formula & space group & case & functional & result & lab value \\
\hline
KLaPdO3 & C2/m & (100) surface, 13.0 Å film & MACE-MPA-0 (machine-learned potential) & E$_{surf}$ 0.5 J/m2 & - \\
ScAlN2 & R3m & (11-20) surface, 9.8 Å film & rSCAN & conduction band minimum below the vacuum level 2.1 eV & - \\
BiCl$_{3}$ & - & freestanding sheet & HSE06@PBE & E$_{vac}$ − E$_{VBM}$ 8.4 eV & - \\
r-BN & R3m & - & r2SCAN+rVV10 & volume per atom 9 Å³/atom & BN (F-43m): volume 5.91 Å³/atom (diffraction) \\